Simulation summary

Q: What does PBEsol give for K₄TiCO₆ (space group C2)?
A: The volume is 16 Å³ per atom.

Task: estimate the PET-MAD-S 1.6 (machine-learned potential) result for Hf₄TiC₂N₃ (space group R3m) (under uniaxial strain of -1.5% in the [0001] direction).
Answer: volume 12 Å³ per atom

Task: estimate the r2SCAN result for MoRuSi (space group F4̄3m).
Answer: volume 16 Å³ per atom

Task: estimate the SevenNet-0+D3(BJ) (machine-learned potential) result for BiVC₂ (space group P6₃mc) ((0001) biaxial strain, ε = -1.2%) (remark: doubtful: it relaxed to a cell whose proportions differ from the given one's by over 8%).
Answer: volume 14 Å³ per atom

Q: What does PBE+D4 give for Ga₄TeSeS₂ (space group R3m)?
A: The volume is 24 Å³ per atom.

Task: estimate the SevenNet-0+D3(BJ) (machine-learned potential) result for BaSrHf₂O₆ (space group P4/mmm).
Answer: volume 14 Å³ per atom

Q: What does GFN1-xTB (tight binding) give for B₇N₆P (space group I4̄m2)?
A: The volume is 7 Å³ per atom.

Task: estimate the EAM (force field) result for Co₃PtNi₃ (space group R3m) (under uniaxial strain of +2% in the [0001] direction).
Answer: volume 12 Å³ per atom

Task: estimate the PET-OMat-S (machine-learned potential) result for AgAl₇ (space group R3̄m).
Answer: volume 17 Å³ per atom

Q: What does RPBE give for B2 MnZn ((001) biaxial strain, ε = -1.6%)?
A: The volume is 14 Å³ per atom.
When unstrained MnZn (Pm-3m) is measured, the volume is 14.47 Å³/atom (diffraction).

Task: estimate the SevenNet-l3i5 (machine-learned potential) result for CdBeV₄O₈ (space group F4̄3m).
Answer: volume 11 Å³ per atom

Q: What does SevenNet-l3i5 (machine-learned potential) give for CeAlGe (space group I4₁md) (under uniaxial strain of +1.5% in the [100] direction)?
A: The volume is 22 Å³ per atom.

Q: What does PBEsol give for Mn₂IrCoGe₂ (space group P6̄m2)?
A: The volume is 13 Å³ per atom.

Task: estimate the PBE result for Hf₄Zr₃C₃N₄ (space group I4mm) (under uniaxial strain of -1% in the [100] direction).
Answer: volume 12 Å³ per atom

Task: estimate the r2SCAN result for Si₅GeN₈ (space group Pm).
Answer: volume 11 Å³ per atom

Q: What does RPBE give for B1 zirconium nitride?
A: The volume is 12 Å³ per atom.
In the lab, ZrN (Fm-3m) shows a volume of 11.99 Å³/atom (diffraction).

Task: estimate the PET-MAD-S 1.6 (machine-learned potential) result for Hf₃TiN₄ (space group Cmmm).
Answer: volume 11 Å³ per atom

Task: estimate the LDA result for InBN₂ (space group P3m1) (at 6 GPa).
Answer: volume 10 Å³ per atom

Q: What does LDA give for rock-salt TiN (space group Fm-3m) (-1.5% biaxial strain in the (001) plane)?
A: The volume is 9 Å³ per atom.
In experiments on unstrained TiN (Fm-3m), the volume is 9.49 Å³/atom (diffraction).

Q: What does PET-OMat-S (machine-learned potential) give for CuAu-ordered InGaSb₂?
A: The volume is 33 Å³ per atom.

Q: What does PBE give for Ti₃V₂Si₃ (space group P6₃/mcm)?
A: The volume is 14 Å³ per atom.

Q: What does SevenNet-0 (machine-learned potential) give for Pb₃CdS₄ (space group Pmmm) ((001) biaxial strain, ε = +2%)?
A: The volume is 26 Å³ per atom.

Task: estimate the r2SCAN result for InBiGaAlSb₄ (space group C2).
Answer: volume 34 Å³ per atom

Task: estimate the PBE result for SrCaO2 (space group R-3m) (at 4 GPa).
Answer: volume 15 Å³ per atom